DFT results

formula & space group & system & experiment & method & remark & result \\
\hline
PdCaF$_{5}$ & C2/c & - & - & HSE06 hybrid DFT & - & calculated energy gap 0.00 eV \\
1T-GeTe2 & P-3m1 & - & - & rVV10 & - & density of states within about 0.2 eV of the Fermi energy 0.666 states/eV per atom; average Fermi velocity 9.540 10⁵ m/s \\
Cu$_{2}$MgSiSe$_{4}$ & Pmn2$_{1}$ & under +4.5% shear between [010] and [100] & - & DFT (PBEsol) & - & energy relative to the unstrained structure 2.947 meV per atom; τ 0.974 GPa \\
sulfur trioxide & P2$_{1}$/c & under +4.5% shear between [001] and [010] & - & r²SCAN+D3(BJ) & without LO-TO splitting & highest Γ-point phonon frequency 1528 cm-1 \\
ordered NbW$_{0.5}$Mo$_{4.5}$ & Immm & - & - & r²SCAN+SOC & - & formation energy from the elements -0.06 eV/atom \\
AlBiSe$_{3}$ & R3m & - & - & AFQMC & - & crystal binding energy relative to isolated atoms 3.466 eV/atom \\
Al$_{3}$GaP$_{2}$Sb$_{2}$ & R3m & - & - & AM05 & doubtful: it includes the strain energy of another functional's geometry & formation energy from the elements -0.20 eV/atom \\
Al$_{3}$TlP$_{4}$ & P3m1 & - & - & DFT (PBEsol) & - & c$_{13}$ 41.64 GPa; c$_{33}$ 156.7 GPa; c$_{44}$ 31.10 GPa; VRH Poisson's ratio 0.288; longitudinal sound velocity v$_{l}$ (polycrystalline) 5.770 km s⁻¹; speed of sound (shear waves, polycrystal) 3.148 km s⁻¹ \\
BeCuAs & R-3m & - & - & PET-OMAD-S (machine-learned potential) & - & cell volume per atom 13.8 Å3/atom \\
CBiO3 & R-3m & - & - & HSE06+D3 & without LO-TO splitting & highest Γ-point phonon frequency 1538 cm-1 \\
SnGeSTe & Pmn2$_{1}$ & - & - & r²SCAN+rVV10 & - & formation energy from the elements -0.29 eV/atom \\
Co$_{3}$YB$_{2}$ & P6/mmm & under 20 GPa pressure & - & DFT-LDA & - & density of states within about 0.2 eV of the Fermi energy 0.472 states/eV per atom \\
GaNaPH & P3m1 & - & - & DFT (PBEsol) & - & formation energy from the elements -0.35 eV/atom \\
SiGe$_{4}$C & P3m1 & uniaxial [1$\bar{1}$00] strain of +1.5% & - & DFT (PBEsol) & - & cell volume per atom 18.8 Å3/atom \\
C & Fd-3m & - & volume 5.67 Å³/atom (293 K, diffraction) & MS0 & - & cell volume per atom 5.6 Å3/atom \\
Ti4TaCo3 & P4/mmm & +1.6% uniaxial strain along [110], other dimensions held & - & r2SCAN meta-GGA & without LO-TO splitting & highest Γ-point phonon frequency 317 cm-1 \\
Rb2In2PbSn & P4mm & +1.8% shear strain between [001] and [110] & - & HSE06 hybrid DFT & without LO-TO splitting & highest Γ-point phonon frequency 138 cm-1 \\
MgCrH6 & R-3 & - & - & DFT-LDA & doubtful: it includes the strain energy of another functional's geometry & formation energy from the elements 0.11 eV/atom \\
In$_{6}$N$_{5}$P & P31m & - & - & r²SCAN0 & - & calculated energy gap 1.44 eV \\
Pd$_{3}$Ti$_{2}$Mg & P4/mmm & - & - & r2SCAN meta-GGA & - & formation energy from the elements -0.59 eV/atom \\
ZnCdMgTe$_{3}$ & Cm & - & - & r²SCAN+D3(BJ) & - & average electron effective mass 0.14 m0 \\
AgTiZr$_{2}$ & P4/mmm & - & - & DFT (PBEsol) & - & frequency of the lowest Γ-point optical mode (negative values denote imaginary frequencies) 103.2 cm-1 \\
RhV & Cmmm & uniaxial [001] strain of +1.6% & - & DFT-LDA & without LO-TO splitting & highest Γ-point phonon frequency 320 cm-1 \\
SbSO & I4/mmm & uniaxial [110] strain of -2% & - & HSE06 hybrid DFT & - & cell volume per atom 17.1 Å3/atom \\
defect chalcopyrite manganese thiogallate & - & under biaxial strain of +1.5% in the (001) plane & unstrained MnGa2S4 (C2/c): volume 20.77 Å³/atom (diffraction) & HSE06 hybrid DFT & - & cell volume per atom 22.6 Å3/atom \\
Ga$_{3}$AgLa$_{2}$ & Cm & - & - & HSE06 hybrid DFT & - & formation energy from the elements -0.67 eV/atom \\
InAlP2 & P3m1 & at 2 GPa & - & DFT (PBEsol) & without LO-TO splitting & highest Γ-point phonon frequency 424 cm-1 \\
VW & Fd-3m & -0.75% biaxial strain in the (111) plane & - & HSE06 hybrid DFT & - & cell volume per atom 14.5 Å3/atom \\
Al$_{7}$Ag$_{2}$ & P$\bar{3}$1m & - & - & r2SCAN meta-GGA & - & cell volume per atom 16.3 Å3/atom \\
AgMgLa & I4/mmm & - & - & PBEsol+SOC & - & density of states within about 0.2 eV of the Fermi energy 1.002 states/eV per atom \\
Cd$_{6}$TeS$_{4}$Se & Cm & - & - & PET-OMAD-S+D3(BJ) (machine-learned potential) & - & cell volume per atom 25.9 Å3/atom \\
ordered CdS$_{0.5}$Se$_{0.5}$ & I4$_{1}$/amd & under 2 GPa pressure & - & HSE06 hybrid DFT & - & cell volume per atom 21.1 Å3/atom \\